First-principles data

crystal & space group & system & theory & result & measured \\
\hline
GaBAs$_2$ & R3m & - & HSE06 & calculated bandgap energy 0.9 eV & - \\
rock-salt CaTe & Fm-3m & -3% biaxial strain in the (111) plane & PBE+rVV10L & calculated bandgap energy 1.2 eV & unstrained CaTe (Fm-3m): optical gap 4.1 eV \\
zinc-blende beryllium selenide & F$\bar{4}$3m & under 12 GPa & HSE06+D3(BJ) & calculated bandgap energy 3.2 eV & BeSe (F-43m) at ambient pressure: band gap 4.2 eV \\
zinc-blende ZnS & - & +1.5% [001] uniaxial strain & PBEsol & mean atomic volume 19 Å^3/atom & unstrained ZnS (F-43m): volume 20.51 Å³/atom (diffraction) \\
antifluorite rubidium selenide & - & under 1 GPa & r²SCAN & effective mass of electrons 0.33 m0 & - \\
B1 hafnium carbide & - & - & LDA+SOC & calculated bandgap energy 0.0 eV & - \\
scheelite-type BaMoO4 & I41/a & at 6 GPa & PBEsol & elastic constant C$_{33}$ 102.4 GPa; elastic constant C$_{44}$ 31.58 GPa; ν (Hill average) 0.360; polycrystalline longitudinal elastic wave velocity v$_l$ 4.800 km s⁻¹; transverse acoustic velocity v$_T$ in polycrystalline form 2.242 km s⁻¹; Debye temperature from elastic constants 304.1 K & BaMoO4 (I41/a) at ambient pressure: Debye temperature 295 K (calorimetric, relaxation calorimetry at very low temperatures) \\
ZrVWC2 & R3m & - & PBEsol & density ρ 9.701 g/cm³; mean nearest-neighbor separation 2.122 angstrom; lattice parameter along the a axis 3.092 angstrom; unit-cell edge length c 21.70 angstrom; average Zr-site bond length (3 nearest neighbors) 2.222 angstrom & - \\
rock-salt CaSe & Fm-3m & - & PBEsol & modulus of rigidity (Hill average) 34.61 GPa; Young's modulus (Voigt–Reuss–Hill average) 84.98 GPa; elastic constant C$_{11}$ 118.3 GPa; elastic constant C$_{12}$ 18.84 GPa; elastic constant C$_{44}$ 27.06 GPa & - \\
Li$_3$In$_2$ & R$\bar{3}$m & - & r²SCAN & ab-plane electron-phonon resistivity at room temperature 10.51 μΩ-cm; c-axis electron-phonon resistivity at room temperature 16.17 μΩ-cm; λ 0.326; electron mean free path at room temperature 14.75 nm & - \\
ZnPt & P$\bar{6}$m2 & - & r²SCAN & ρλ figure of merit for basal-plane transport 7.963 10⁻¹⁶ Ω m²; ρλ along the c-axis 7.259 10⁻¹⁶ Ω m² & - \\
CoAuAl$_2$ & Fm$\bar{3}$m & - & r²SCAN & calculated bandgap energy 0.0 eV & - \\